DFT results

| Crystal | Symmetry | System | Theory | Remark | Result | experiment |
|---|---|---|---|---|---|---|
| TeO2 | Ima2, No. 46 | - | HSE06 | - | theoretical lowest direct bandgap 3.829 eV | TeO2 (alpha-TeO2 (paratellurite), P41212): smallest direct gap = 3.79 eV (powder, diffuse reflectance spectroscopy) |
| GaIn2F5 | I4mm, No. 107 | - | DD-RSH-CAM | - | theoretical lowest direct bandgap 4.756 eV | - |
| Cs2AgRhCl6 | P-3m1 | - | optB88-vdW | - | theoretical lowest direct bandgap 1.325 eV | - |
| Pb4SeTe3 | P4/mmm, No. 123 | - | LC-ωPBE | - | theoretical lowest direct bandgap 4.671 eV | - |
| Bi2MgSrK2 | P-4m2, No. 115 | - | PBE0 | - | theoretical lowest direct bandgap 1.626 eV; arithmetic mean of the Voigt and Reuss shear moduli 10.13 GPa; Young's modulus (Voigt–Reuss–Hill average) 25.70 GPa; second-order elastic constant C11 36.10 GPa; second-order elastic constant C12 9.27 GPa; second-order elastic constant C13 11.19 GPa | - |
| RbKBaSrI6 | R3 | - | DD-r2SCANH | - | theoretical lowest direct bandgap 6.597 eV | - |
| HfSnS2Se2 | P3m1, No. 156 | - | r2SCAN+rVV10 | - | theoretical lowest direct bandgap 1.534 eV | - |
| AlGa3PSb3 | Cm, No. 8 | +2% equibiaxial strain in (010) | B1WC | - | theoretical lowest direct bandgap 0.589 eV | - |
| 2H-MoTe2 | - | - | HSE06 | - | theoretical lowest direct bandgap 1.422 eV | smallest direct gap = 1.03 eV (room-temperature photoluminescence) |
| GaIn2N3 | P-3m1, No. 164 | in the Sc2GaN3 lattice | PBEsol0 | - | theoretical lowest direct bandgap 3.072 eV | - |
| AlGa3PAs3 | Pmm2, No. 25 | -0.75% strain applied along the [010] axis | DD-r2SCANH | - | theoretical lowest direct bandgap 1.951 eV | - |
| CdGa2GeAs4 | I-42m | - | LAK | - | theoretical lowest direct bandgap 0.848 eV | - |
| Bi4Sb2S3 | P-3m1, No. 164 | - | DSH+SOC | doubtful: the gap is so narrow that the bands may be crossed or inverted | theoretical lowest direct bandgap 0.233 eV | - |
| CsK2OI | P4/mmm, No. 123 | - | HSE12s | - | theoretical lowest direct bandgap 1.728 eV | - |
| SnZrTiSe6 | R3, No. 146 | - | BEEF-vdW | doubtful: the gap is so narrow that the bands may be crossed or inverted | theoretical lowest direct bandgap 0.295 eV | - |
| cubic pyrochlore Ta2Ca2O7 | - | ε = -4.5% along [111], all other strain components zero | B3LYP+SOC | - | theoretical lowest direct bandgap 3.970 eV; strain energy Es 27.67 meV atom⁻¹; stress along the uniaxial loading direction (positive for tension) -15.36 GPa | - |